- hexagonal Co$_3$GeNb$_2$ (11-22) surface (space group P6$_3$/mmc): r2SCAN r2SCAN molecular adsorption energy of H$_2$O -0.99 eV
- Ga$_5$Lu$_3$O$_{12}$ garnet: HSE06 theoretical lowest direct bandgap 5.21 eV, theoretical fundamental gap including spin–orbit effects 5.19 eV [measured: optical gap = 5.53 eV (295 K, absorption onset)]
- Ba2O(SO4) (space group C2/m): HSE06 theoretical lowest direct bandgap 4.98 eV
- trigonal LiNb$_2$Se$_4$ (space group P-3m1): r2SCAN elongation of the crystal's equilibrium form 1, particle flatness (Wulff model) 14.205, area fraction of the dominant facet family in the Wulff shape 88 %
- rhombohedral Li$_7$NbO$_6$ (space group R3): HSE06 net magnetization 0.0 μ_B/atom
- α-Dy, without spin polarization: r2SCAN formation enthalpy 0.0 eV atom⁻¹
- orthorhombic AlMgSc$_3$ (space group Cmcm): r2SCAN+rVV10 elongation of the crystal's equilibrium form 1.02, particle flatness (Wulff model) 1.01, average surface energy γ$_{avg}$ of the Wulff particle 1.437 J m⁻², nanoparticle formation energy (size 5 nm) 0.015 eV atom⁻¹, sphericity Ψ of the equilibrium particle shape 0.95
- Ti5TaC3 (space group C2/m): r2SCAN cell volume per atom 13 A^3/atom
- monoclinic CrTe$_5$ (space group P2/m): r2SCAN+rVV10 sliding barrier ΔE$_{slide}$ 6.65 meV/Å^2, energy barrier for interlayer sliding at the more resistant gap if two exist 6.65 meV/Å^2
- tetragonal Al$_2$GaNi$_5$ (space group I4/mmm): r2SCAN modulus of rigidity (G) 48 GPa, Young's modulus E 133 GPa
- zinc-blende CoO (space group F-43m): r2SCAN net magnetization 0.0 μ_B/atom
- monoclinic Cd$_7$Cu$_{16}$S$_{16}$Sn$_8$Te$_{16}$W (11-1) surface (space group Cm): r2SCAN+rVV10 (remark: perhaps lowered by a distortion) surface energy σ 0.5 J m⁻²
- orthorhombic RhScZn (021) surface (space group Cmcm): r2SCAN surface energy σ 1.5 J m⁻²
- orthorhombic Cd$_2$MgSTe$_2$ (100) surface (space group Imm2): r2SCAN+rVV10 ionization energy 5.8 eV
- trigonal LaO$_6$SbZr (space group P312), neutral O vacancy: HSE06 change in net spin moment caused by a single vacancy 0.00 μ_B
- hexagonal Cu$_{15}$Ni (space group P-6m2), interstitial H: r2SCAN E$_b$ of one added H atom -0.13 eV, volume change on inserting one H atom 2.8 Å3, change in total magnetization of the cell upon insertion of one H atom 0.00 μ_B